Computed values

We ran MACE-MPA-0 (machine-learned potential) on ordered Mg<sub>0.5</sub>Zn<sub>0.5</sub>O in R-3m ((0001)-plane biaxial strain: +2.4%) and found that its frequency of the lowest Γ-point optical mode (negative values denote imaginary frequencies) is 144.1 cm-1.
When NaCl-type praseodymium phosphide is calculated with PBE, the bulk elastic modulus is 63 GPa. Experiment gives it a bulk modulus of 74 GPa (powder, high-pressure synchrotron X-ray diffraction).
We ran PBE on orthorhombic barium chloride in Pnma and found that its calculated band gap is 5.0 eV.
When ordered Cd<sub>0.5</sub>Hg<sub>0.5</sub>Se in P-4m2 ((001)-plane biaxial strain: -4.5%, cell clamped out of plane) is calculated with Stillinger-Weber (force field), the frequency of the lowest Γ-point optical mode (negative values denote imaginary frequencies) is 83.85 cm-1.
We ran PBE+U on PVO<sub>4</sub> in Cmmm ((001)-plane biaxial strain: +2.4%) and found that its net magnetic moment μ is 0.0 Bohr magnetons per atom.
When scandium nitride (ScN) in P-6m2 is calculated with PET-OMat-S+D3(BJ) (machine-learned potential), the E<sub>form</sub> is -1.6 eV/atom. As measured, ScN (Fm-3m) has a formation enthalpy of -75 kcal/mol (298 K).
We ran PW91 on a sheet of PtSe2 and found that its electron affinity is 4.4 eV.
When ordered ScSe<sub>0.75</sub>S<sub>0.25</sub> in Pm-3m is calculated with PET-OMat-S (machine-learned potential), the bulk elastic modulus is 82 GPa.
We ran SevenNet-l3i5 (machine-learned potential) on Hf<sub>4</sub>PtCd in C2/m (remark: doubtful: it relaxed to a cell whose proportions differ from the given one's by over 8%) and found that its mean atomic volume is 21 Å^3/atom.
We ran PBEsol on ε-FeSi in P213 (+0.8% uniaxial strain along [111]) and found that its strain-induced change in total energy is 0.817 meV/atom and its σ<sub>uniaxial</sub> (tensile > 0) is 3.142 GPa.
When a freestanding sheet of CdInAlS<sub>4</sub> is calculated with TPSS, the CBM effective mass is 0.23 m0.
We ran PBEsol on In<sub>4</sub>Ga<sub>3</sub>P<sub>6</sub>As in Cm and found that its CBM effective mass is 0.06 m0.
We ran r2SCAN on Mg<sub>4</sub>Ir<sub>10</sub>CoNiB<sub>4</sub> in P4/m ((001)-plane biaxial strain: -3.6%, cell clamped out of plane) and found that its DOS near E<sub>F</sub> (about ±0.4 eV) is 0.408 states/eV per atom, its near-E<sub>F</sub> spin polarization is -15.49 % and its largest atomic spin magnetic moment is 2.155 Bohr magnetons.
We ran rev-vdW-DF2 on Cs4ZrSnI12 in R-3m (+2.25% biaxial strain in the (11-20) plane, other dimensions held) and found that its calculated band gap is 0.6 eV.
When ordered GeS<sub>0.5</sub>Se<sub>0.5</sub> in Pmn2<sub>1</sub> is calculated with rVV10, the E<sub>form</sub> is -0.3 eV/atom.
We ran LDA on ordered Sn<sub>0.5</sub>Ge<sub>0.5</sub>O<sub>2</sub> in Cmmm ((001)-plane biaxial strain: -2%) (remark: without LO-TO splitting) and found that its highest optical phonon frequency at Γ is 832 cm-1.
When ordered SrHf<sub>0.5</sub>Zr<sub>0.5</sub>O<sub>3</sub> in P4/mmm is calculated with PBEsol, the lattice parameter a is 5.820 Å, the lattice parameter c is 4.114 Å, the volumetric mass density is 6.447 g/cm³ and the mean NN distance is 2.223 Å.
When lithium bismuthate (LiBiO<sub>3</sub>) in R-3c is calculated with MACE-MPA-0+D3(BJ) (machine-learned potential), the bulk elastic modulus is 114 GPa.
When CdSiN<sub>2</sub> in R3m ((0001)-plane biaxial strain: -1%) is calculated with PBEsol, the lattice strain perpendicular to the (0001) planes is 0.526 %.
We ran PBE on Fe4GaAlB4 in Cmmm (spins alternating (001) planes) and found that its mean atomic volume is 9 Å^3/atom.
When Ta<sub>5</sub>Al<sub>2</sub>C<sub>3</sub> in R-3m is calculated with r2SCAN, the mean atomic volume is 14 Å^3/atom.
We ran PBEsol on CoCu in P-6m2 and found that its lattice parameter a is 2.453 Å, its lattice parameter c is 4.169 Å, its volumetric mass density is 9.361 g/cm³ and its mean NN distance is 2.453 Å.
We ran PBEsol on HfVNbN<sub>3</sub> in Imm2 (under 16 GPa) and found that its calculated band gap is 0.0 eV.
When rutile HfO2 in P42/mnm is calculated with r2SCAN, the volumetric mass density is 9.274 g/cm³, the mean NN distance is 2.087 Å, the lattice parameter a is 4.838 Å, the lattice parameter c is 3.220 Å and the ⟨d<sub>NN</sub>⟩ (Hf site, 6-fold coordination) is 2.090 Å. Experiment gives HfO2 (phase not stated) a density of 10.1 g/cm³.
When ordered BaZr<sub>0.5</sub>Ti<sub>0.5</sub>O<sub>3</sub> in P4/mmm ((001)-plane biaxial strain: -3%) is calculated with PET-OMAD-S+D3(BJ) (machine-learned potential), the strain-induced change in total energy is 30.15 meV/atom and the average in-plane stress (tensile positive) is -12.89 GPa.
We ran PBE on ScInO3 in R32 (-3% biaxial strain in the (0001) plane) and found that its mean atomic volume is 12 Å^3/atom.
When In3Sb2As in P3m1 is calculated with PBE+D3(BJ), the bulk elastic modulus is 44 GPa.
When AlBNAs in P-6m2 (under 4.5 GPa) is calculated with PBE+D3(BJ), the lattice parameter a is 3.233 Å, the lattice parameter c is 5.949 Å, the volumetric mass density is 3.908 g/cm³, the mean NN distance is 1.866 Å, the minimum distance from As to its nearest neighbors is 1.866 Å and the longest center-to-vertex distance in the As coordination polyhedron is 1.866 Å.
When ordered Hf<sub>0.5</sub>Zr<sub>0.5</sub>O<sub>2</sub> in Pmmn (+1% axial strain in the [010] direction) is calculated with BLYP, the mean atomic volume is 12 Å^3/atom.
We ran MACE-MPA-0 (machine-learned potential) on Li<sub>4</sub>Rh<sub>2</sub>ZnPb in R3m and found that its isotropic shear modulus μ (Hill approximation) is 23.70 GPa, its E<sub>VRH</sub> is 63.51 GPa, its C<sub>11</sub> is 115.1 GPa, its C<sub>12</sub> is 45.53 GPa, its C<sub>13</sub> is 35.51 GPa and its C<sub>33</sub> is 131.3 GPa.
We ran MACE-MPA-0 (machine-learned potential) on ordered Ba<sub>0.5</sub>Sr<sub>0.5</sub>Sb<sub>2</sub>O<sub>6</sub> in P2/m (+2.25% axial strain in the [100] direction) and found that its mean atomic volume is 16 Å^3/atom.
When PtV<sub>2</sub>P<sub>2</sub>Br<sub>2</sub> in C2/m is calculated with SevenNet-l3i5 (machine-learned potential) (remark: without LO-TO splitting), the highest optical phonon frequency at Γ is 468 cm-1.